Computed values

Be3 F9 Na1 Ni1 (P-6c2) / PBE+U / largest atomic spin magnetic moment: 1.850 μB
Fe1 Nb1 O6 Pb2 (Fm-3m), spins ferromagnetic / PBEsol+U / largest atomic spin magnetic moment: 4.237 μB; vs observed: PbFe0.5Nb0.5O3 (alloy, rhombohedral perovskite, R3): ordered moment = 0.8 μB (polycrystal, for Fe, 77 K, neutron diffraction)
Mo1 O10 V2 W1 (P-4), -1% uniaxial strain along [100] / LDA+U / largest atomic spin magnetic moment: 0.985 μB
inverse trirutile Cr2TeO6, -0.75% biaxial strain in the (001) plane / PBE (remark: not the ground state) / largest atomic spin magnetic moment: 2.754 μB / E_strain: 1.535 meV per atom / average in-plane stress (tensile positive): -2.695 GPa; vs observed: unstrained Cr2TeO6 (tetragonal, P42/mnm): ordered moment = 2.5 μB (for Cr, neutron diffraction)
F8 Fe1 Na5 (R-3m) / PBE+U / largest atomic spin magnetic moment: 4.430 μB
Co2 Na2 O6 Se1 (C2/m) / r2SCAN / largest atomic spin magnetic moment: 2.660 μB
LiCoV3O8 (C2/m) / r2SCAN / largest atomic spin magnetic moment: 2.620 μB
Fe1 H2 O2, free-standing 2D crystal, +0.5% biaxial strain in its plane / LDA / largest atomic spin magnetic moment: 3.586 μB
H2 Mn1 O2 (C2/m) / LAK / largest atomic spin magnetic moment: 4.556 μB; vs observed: H2 Mn1 O2 (P-3m1): ordered moment = 4.95 μB (powder, for Mn, low-temperature magnetic structure determination)
Ba2 Co1 Ga1 O5 (Ima2) / r2SCAN / largest atomic spin magnetic moment: 2.700 μB
Gd2 Ir3 Pb5 (Cmc2_1) / PBE+U / largest atomic spin magnetic moment: 6.930 μB
Ba1 Ni2 O8 P2 (R-3) / PW91 / largest atomic spin magnetic moment: 1.567 μB; vs observed: ordered moment = 2 μB (for Ni, 4.2 K, neutron diffraction)